DFT results

WC predicts that orthorhombic Ga5P2As2Sb (space group No. 44) has a theoretical E_gap of 0.46 eV.
GW (G0W0@PBE) predicts that InGaP2 (space group P3m1) (-1.5% biaxial strain in the (0001) plane) has a theoretical E_gap of 1.57 eV. Experiment gives unstrained Ga0.5In0.5P (alloy, F-43m) a band gap of 1.98 eV.
DFT-PBE gives hexagonal silicon diselenide (space group No. 194) a theoretical E_gap of 0.00 eV. Experiment gives SiSe2 (phase not stated) a band gap of 2.4 eV.
HSEsol gives columbite-type tin dioxide a theoretical E_gap of 2.95 eV. As measured, SnO2 (Pbcn) has a band gap of 3.74 eV (film, optical transmission).
WC predicts that tetragonal PdNi2 (space group No. 139) (FM) has a theoretical E_gap of 0.00 eV.
HSE06@PBE predicts that monoclinic SnGe2SiO8 (space group No. 5) has a theoretical E_gap of 4.62 eV.
r2SCAN+D3(BJ) gives CdAl2SnO6 (space group P-3m1) (+1.5% biaxial strain in the (0001) plane) a theoretical E_gap of 0.00 eV.
PBE0 gives orthorhombic Sc2PbS4 (space group No. 62) ((001) in-plane biaxial strain of +2.4%) a theoretical E_gap of 3.21 eV.
DFT-r2SCAN gives antifluorite rubidium sulfide a theoretical E_gap of 2.24 eV.
DFT-HSE06 predicts that orthorhombic InAlPSb (space group No. 25) (under +4.5% shear between [010] and [100]) has a theoretical E_gap of 0.71 eV.
DFT-PBE predicts that tetragonal KNi2Se2 (space group No. 139) (biaxially strained by +2.4% in the (001) plane, cell otherwise fixed) has a theoretical E_gap of 0.00 eV. In experiments on unstrained KNi2Se2 (I4/mmm), the band gap is 0 eV (metallic, no gap).
DFT-HSE06 gives K2NiCl4 (space group P4/mmm) a theoretical E_gap of 3.45 eV.